- chromium monoselenide (Fm-3m), under 3 GPa pressure: SevenNet-0 (machine-learned potential) shear modulus (Hill average) 19.81 GPa, Young's modulus (Hill average) 52.49 GPa, elastic constant C11 65.94 GPa, elastic constant C12 42.02 GPa, elastic constant C44 27.78 GPa, Poisson's ratio (Hill average) 0.325
- CoRu (Cm): PET-OMat-S (machine-learned potential) shear modulus (Hill average) 134.6 GPa, Young's modulus (Hill average) 327.7 GPa, Poisson's ratio (Hill average) 0.217, longitudinal speed of sound in a polycrystal 5.867 km/s, transverse speed of sound in a polycrystal 3.525 km/s, elastic Debye temperature 503.3 K
- PbMgLi4O4 (C2/m): MACE-MPA-0 (machine-learned potential) shear modulus (Hill average) 36.98 GPa, Young's modulus (Hill average) 94.71 GPa, Poisson's ratio (Hill average) 0.281, longitudinal speed of sound in a polycrystal 5.239 km/s, transverse speed of sound in a polycrystal 2.893 km/s, elastic Debye temperature 417.4 K
- Li2ZnGe (Cmcm): SevenNet-0 (machine-learned potential) shear modulus (Hill average) 18.45 GPa, Young's modulus (Hill average) 46.76 GPa, Poisson's ratio (Hill average) 0.268, longitudinal speed of sound in a polycrystal 3.961 km/s, transverse speed of sound in a polycrystal 2.231 km/s, elastic Debye temperature 287.3 K
- HgZnSTe (P3m1): PET-OMat-S (machine-learned potential) shear modulus (Hill average) 18.33 GPa, Young's modulus (Hill average) 48.41 GPa, elastic constant C11 70.98 GPa, elastic constant C12 35.52 GPa, elastic constant C13 26.13 GPa, elastic constant C33 88.04 GPa
- c-boron monophosphide: PBE shear modulus (Hill average) 161.7 GPa, Young's modulus (Hill average) 364.2 GPa, elastic constant C11 339.6 GPa, elastic constant C12 73.94 GPa, elastic constant C44 184.4 GPa [measured: shear modulus 136 GPa, Young's modulus 324 GPa, C11 315 GPa (zincblende), C12 83 GPa (single crystal, picosecond interferometry at room temperature), C44 160 GPa (zincblende, 298 K, Brillouin scattering)]
- ordered In0.5Ga0.5S0.5Se0.5 (P-6m2): SevenNet-l3i5+D3(BJ) (machine-learned potential) shear modulus (Hill average) 13.08 GPa, Young's modulus (Hill average) 34.85 GPa, elastic constant C11 75.00 GPa, elastic constant C12 34.65 GPa, elastic constant C13 14.40 GPa, elastic constant C33 48.63 GPa
- In4PN3 (P-43m): LDA shear modulus (Hill average) 43.89 GPa, Young's modulus (Hill average) 117.2 GPa, elastic constant C11 154.7 GPa, elastic constant C12 100.3 GPa, elastic constant C44 60.53 GPa, Poisson's ratio (Hill average) 0.335
- ordered Mg0.5Zn0.5SiO3 (Pmc2_1): SevenNet-l3i5+D3(BJ) (machine-learned potential) shear modulus (Hill average) 130.1 GPa, Young's modulus (Hill average) 333.9 GPa, Poisson's ratio (Hill average) 0.283, longitudinal speed of sound in a polycrystal 9.433 km/s, transverse speed of sound in a polycrystal 5.191 km/s, elastic Debye temperature 850.2 K
- PbCs2GeI6 (P4/mmm): PET-OMat-S (machine-learned potential) shear modulus (Hill average) 7.78 GPa, Young's modulus (Hill average) 20.22 GPa, elastic constant C11 37.40 GPa, elastic constant C12 6.42 GPa, elastic constant C13 6.75 GPa, elastic constant C33 37.09 GPa
- Pt2ThGe2 (P4/nmm): PET-OMat-S (machine-learned potential) shear modulus (Hill average) 23.49 GPa, Young's modulus (Hill average) 66.82 GPa, elastic constant C11 179.5 GPa, elastic constant C12 114.1 GPa, elastic constant C13 130.1 GPa, elastic constant C33 185.7 GPa
- HfPdO3 (R-3), at the lattice parameters of NiHfO3: PET-OMat-S (machine-learned potential) shear modulus (Hill average) 43.18 GPa, Young's modulus (Hill average) 122.0 GPa, elastic constant C11 336.3 GPa, elastic constant C12 263.6 GPa, elastic constant C13 195.0 GPa, elastic constant C33 232.5 GPa
- Sn3Ge2Si (Cm): PET-MAD-S 1.6 (machine-learned potential) shear modulus (Hill average) 27.43 GPa, Young's modulus (Hill average) 69.85 GPa, Poisson's ratio (Hill average) 0.273, Vickers hardness (empirical estimate) 4.142 GPa, longitudinal speed of sound in a polycrystal 4.120 km/s, transverse speed of sound in a polycrystal 2.301 km/s
- Ru3OsAs8 (C2/m): PBEsol shear modulus (Hill average) 118.3 GPa, Young's modulus (Hill average) 288.8 GPa, Poisson's ratio (Hill average) 0.221, longitudinal speed of sound in a polycrystal 6.021 km/s, transverse speed of sound in a polycrystal 3.605 km/s
- BiSb3Te6 (R-3m): PET-OMat-S+D3(BJ) (machine-learned potential) shear modulus (Hill average) 15.65 GPa, Young's modulus (Hill average) 40.65 GPa, highest zone-centre vibration of the computed cell 158.4 cm⁻¹, energy relative to the Pm order -0.027 meV/atom, Poisson's ratio (Hill average) 0.299 [measured: Bi0.5Sb1.5Te3 (alloy, R-3m): shear modulus 21.1 GPa (initial sample before powdering, 4 mass% excess Te, ultrasonic), Young's modulus 40.1 GPa (polycrystal, mechanically alloyed, spark plasma sintered, nanoindentation), Poisson's ratio 0.292 (initial sample before powdering, 4 mass% excess Te, ultrasonic)]
- scandium orthotantalate (Pc): SevenNet-l3i5 (machine-learned potential) shear modulus (Hill average) 66.07 GPa, Young's modulus (Hill average) 166.9 GPa, Poisson's ratio (Hill average) 0.263, longitudinal speed of sound in a polycrystal 5.370 km/s, transverse speed of sound in a polycrystal 3.044 km/s, elastic Debye temperature 449.7 K
- VCrP8 (C2): PET-OMat-S (machine-learned potential) shear modulus (Hill average) 74.89 GPa, Young's modulus (Hill average) 183.3 GPa
- BaCaHf2O6 (Fm-3m): SevenNet-0 (machine-learned potential) shear modulus (Hill average) 97.27 GPa, Young's modulus (Hill average) 244.0 GPa, elastic constant C11 326.4 GPa, elastic constant C12 85.25 GPa, elastic constant C44 84.21 GPa, Poisson's ratio (Hill average) 0.255
- MnCoW2O8 (P2): CHGNet 0.3.0 (machine-learned potential) shear modulus (Hill average) 34.72 GPa, Young's modulus (Hill average) 93.68 GPa, Poisson's ratio (Hill average) 0.349, longitudinal speed of sound in a polycrystal 4.587 km/s, transverse speed of sound in a polycrystal 2.209 km/s, elastic Debye temperature 324.3 K
- ordered Sc0.4Ga0.2Al0.4N (C2/m): PET-MAD-S 1.6+D3(BJ) (machine-learned potential) shear modulus (Hill average) 171.7 GPa, Young's modulus (Hill average) 412.2 GPa
- Ga2AlAs3 (Cm): PET-OMat-S (machine-learned potential) shear modulus (Hill average) 39.36 GPa, Young's modulus (Hill average) 97.43 GPa, highest zone-centre vibration of the computed cell 343.9 cm⁻¹, energy relative to the Imm2 order -0.263 meV/atom
- TiZr2N3 (Immm): PET-OMat-S (machine-learned potential) shear modulus (Hill average) 128.7 GPa, Young's modulus (Hill average) 327.5 GPa, Poisson's ratio (Hill average) 0.273, longitudinal speed of sound in a polycrystal 7.882 km/s, transverse speed of sound in a polycrystal 4.406 km/s, elastic Debye temperature 649.4 K
- carborundum (I2_12_12_1): PBEsol shear modulus (Hill average) 116.8 GPa, Young's modulus (Hill average) 291.3 GPa, Poisson's ratio (Hill average) 0.247, Vickers hardness (empirical estimate) 17.64 GPa, longitudinal speed of sound in a polycrystal 10.64 km/s, transverse speed of sound in a polycrystal 6.171 km/s [measured: SiC (6H, P63mc): Poisson's ratio 0.17; SiC (hexagonal, P63mc): Young's modulus 400 GPa (single crystal, whisker), Vickers hardness 2500 kgf/mm² (load 50-1000 g); SiC (phase not stated): shear modulus 190 GPa (ceramic, approximate value), longitudinal speed of sound 12099 m/s (ceramic), transverse speed of sound 7485 m/s (ceramic)]
- BAlAsSb (Pmm2): PET-OMat-S (machine-learned potential) shear modulus (Hill average) 42.01 GPa, Young's modulus (Hill average) 106.2 GPa
- ScCo3C (Pm-3m): PBEsol shear modulus (Hill average) 108.8 GPa, Young's modulus (Hill average) 282.8 GPa, elastic constant C11 433.8 GPa, elastic constant C12 136.0 GPa, elastic constant C44 88.00 GPa, Poisson's ratio (Hill average) 0.300
- SnSSe (P3m1), at the lattice parameters of GeSSe: rev-vdW-DF2 shear modulus (Hill average) 30.67 GPa, Young's modulus (Hill average) 80.44 GPa, elastic constant C11 179.3 GPa, elastic constant C12 62.91 GPa, elastic constant C13 36.12 GPa
- In5PNSb3 (R3m): PET-MAD-S 1.6 (machine-learned potential) shear modulus (Hill average) 13.24 GPa, Young's modulus (Hill average) 36.59 GPa, elastic constant C11 65.61 GPa, elastic constant C12 44.78 GPa, elastic constant C13 35.50 GPa, elastic constant C33 103.7 GPa
- SnGe4C (P2_1): MACE-MPA-0 (machine-learned potential) shear modulus (Hill average) 24.67 GPa, Young's modulus (Hill average) 66.11 GPa, Poisson's ratio (Hill average) 0.340, longitudinal speed of sound in a polycrystal 4.208 km/s, transverse speed of sound in a polycrystal 2.073 km/s, elastic Debye temperature 254.0 K
- CuKO (P4/mmm): MACE-MPA-0 (machine-learned potential) shear modulus (Hill average) 18.87 GPa, Young's modulus (Hill average) 47.31 GPa, highest zone-centre vibration of the computed cell 732.1 cm⁻¹, Poisson's ratio (Hill average) 0.254, longitudinal speed of sound in a polycrystal 4.231 km/s, transverse speed of sound in a polycrystal 2.431 km/s
- Cr2ZrHf2N5 (R3m): MACE-MPA-0 (machine-learned potential) shear modulus (Hill average) 114.1 GPa, Young's modulus (Hill average) 293.0 GPa, elastic constant C11 390.2 GPa, elastic constant C12 163.9 GPa, elastic constant C13 151.7 GPa, elastic constant C33 332.6 GPa
- rock-salt scandium monosulphide: PET-OMAD-S (machine-learned potential) shear modulus (Hill average) 58.24 GPa, Young's modulus (Hill average) 147.4 GPa, elastic constant C11 267.4 GPa, elastic constant C12 23.61 GPa, elastic constant C44 33.74 GPa, Poisson's ratio (Hill average) 0.266
- InN (F-43m): PBE shear modulus (Hill average) 52.10 GPa, Young's modulus (Hill average) 136.7 GPa, energy relative to the wurtzite structure 9.71 meV/atom, Poisson's ratio (Hill average) 0.312, Vickers hardness (empirical estimate) 7.868 GPa, longitudinal speed of sound in a polycrystal 5.357 km/s [measured: InN (P63mc): Vickers hardness 11.2 GPa]